In experiments on MgTiO3 (R-3), a = 5.054, c = 13.898 Å (geikielite, ilmenite type, 299 K, X-ray diffraction). Calculations on geikielite (MgTiO3) (R-3) with vdW-DF3-opt2 yield a unit-cell parameter a of 5.064 Å and a lattice constant c of 13.903 Å.
In experiments on ZrSe2 (P-3m1), a = 3.8, c = 6.19 Å (CdI2 type (C6)). With RPBE, we obtain for 1T-zirconium diselenide (remark: it relaxed far from the starting structure) a unit-cell parameter a of 3.838 Å and a lattice constant c of 8.202 Å.
In the lab, Pd2TiIn (Fm-3m) shows a = 6.365 Å. Calculations on Pd2TiIn (Fm-3m) with MS2 yield a unit-cell parameter a of 6.374 Å.
Experimentally, KVO3 (Pbcm) has a = 5.176, b = 10.794, c = 5.68 Å (diffraction, on the paper's own axes). With r2SCAN0, we obtain for potassium metavanadate (#57) a unit-cell parameter a of 5.180 Å, a b-axis length of 10.647 Å and a lattice constant c of 5.619 Å.
In the lab, CaGa2O4 (Pna21) shows a = 10.189, b = 7.725, c = 9.032 Å (diffraction, on the paper's own axes). Calculations on calcium gallate (#33) with revPBE yield a unit-cell parameter a of 10.508 Å, a b-axis length of 7.968 Å and a lattice constant c of 9.347 Å.
Experiment gives Ga2S3 (Cc) a = 11.121, b = 6.409, c = 7.012 Å (powder, synchrotron X-ray diffraction, on the paper's own axes). With vdW-DF2, we obtain for alpha′-gallium(III) sulfide (#9) a unit-cell parameter a of 11.566 Å, a b-axis length of 6.642 Å, a lattice constant c of 7.308 Å and a unit-cell angle β of 121.12 degrees.
When YH2 (Fm-3m) is measured, a = 5.205 Å (CaF2 type). Calculations on fcc yttrium dihydride with rVV10 yield a unit-cell parameter a of 5.224 Å.
Experiment gives UO (Fm-3m) a = 4.93 Å (cF8). Calculations on UO (Fm-3m) with rev-vdW-DF2 yield a unit-cell parameter a of 4.836 Å.
Experimentally, EuMnO3 (Pnma) has a = 5.866, b = 7.448, c = 5.34 Å (diffraction, on the paper's own axes). With revPBE, we obtain for EuMnO3 (Pnma) a unit-cell parameter a of 5.514 Å, a b-axis length of 7.745 Å and a lattice constant c of 5.461 Å.
Measurements on RuP2 (Pnnm) find a = 5.117, b = 5.891, c = 2.871 Å (diffraction, on the paper's own axes). With r²SCAN, we obtain for marcasite-type ruthenium diphosphide (#58) a unit-cell parameter a of 5.116 Å, a b-axis length of 5.902 Å and a lattice constant c of 2.896 Å.
In experiments on Pd2ZrAl (Fm-3m), a = 6.394 Å (polycrystal, powder X-ray diffraction). With SCAN, we obtain for Heusler Pd2ZrAl (#225) a unit-cell parameter a of 6.397 Å.
Experiment gives CuS (P63/mmc) a = 3.8 Å. Calculations on covellite copper(II) sulfide (#194) with r²SCAN yield a unit-cell parameter a of 3.775 Å and a lattice constant c of 16.375 Å.
Measurements on CsPb2Br5 (I4/mcm) find a = 8.476, c = 15.197 Å (powder XRD). Calculations on tetragonal CsPb2Br5 with optB86b-vdW yield a unit-cell parameter a of 8.473 Å and a lattice constant c of 14.909 Å.
With B3LYP, we obtain for CeMoO4Cl (#7) a unit-cell parameter a of 9.723 Å, a b-axis length of 5.960 Å, a lattice constant c of 7.987 Å and a unit-cell angle β of 90.01 degrees.
Experimentally, Pd2Ge (P-62m) has a = 6.712, c = 3.408 Å (Fe2P type). Calculations on hexagonal Pd2Ge (#189) with vdW-DF2 yield a unit-cell parameter a of 6.968 Å and a lattice constant c of 3.692 Å.
Experiment gives IrAs2 (P21/c) a = 6.055, b = 6.072, c = 6.159 Å (powder, on the paper's own axes). With LDA, we obtain for iridarsenite (IrAs2) (P21/c) a unit-cell parameter a of 6.024 Å, a b-axis length of 6.041 Å, a lattice constant c of 6.135 Å and a unit-cell angle β of 113.14 degrees.
Experimentally, CePO4 (P21/c) has b = 7.016 Å (diffraction, on the paper's own axes). Calculations on monazite cerium phosphate with r2SCAN+D4 yield a unit-cell parameter a of 6.460 Å, a b-axis length of 7.022 Å, a lattice constant c of 8.198 Å and a unit-cell angle β of 126.37 degrees.
In experiments on Rb (Im-3m), a = 5.705 Å (bcc, 293 K). Calculations on body-centered cubic rubidium with vdW-DF2 yield a unit-cell parameter a of 5.542 Å.
In the lab, CsH2PO4 (P21/m) shows a = 7.907, b = 6.388, c = 4.888 Å (monoclinic, paraelectric room-temperature phase, 300 K, powder X-ray diffraction, on the paper's own axes). Calculations on monoclinic cesium dihydrogen phosphate (#11) with r²SCAN yield a unit-cell parameter a of 4.914 Å, a b-axis length of 6.282 Å, a lattice constant c of 7.935 Å and a unit-cell angle β of 108.64 degrees.
Experimentally, CoF2 (P42/mnm) has a = 4.7, c = 3.18 Å (rutile). Calculations on rutile-type cobalt(II) fluoride with GGA-PBEsol yield a unit-cell parameter a of 4.623 Å and a lattice constant c of 3.189 Å.
Experimentally, TmZn (Pm-3m) has a = 3.515 Å (CsCl type, X-ray powder diffraction). With HSEsol, we obtain for B2 TmZn a unit-cell parameter a of 3.482 Å.
When Ba2HgS5 (Pnma) is measured, a = 12.19, b = 8.677, c = 8.371 Å (293 K, diffraction, on the paper's own axes). With r2SCAN+rVV10, we obtain for Ba2HgS5 (#62) a unit-cell parameter a of 12.203 Å, a b-axis length of 8.611 Å and a lattice constant c of 8.334 Å.
As measured, OsSi (P213) has a = 4.728 Å (powder). Calculations on B20 osmium monosilicide with HSE yield a unit-cell parameter a of 4.740 Å.
In the lab, IrSb3 (Im-3) shows a = 9.253 Å (skutterudite, 298 K). With rVV10, we obtain for iridium triantimonide (#204) a unit-cell parameter a of 9.501 Å.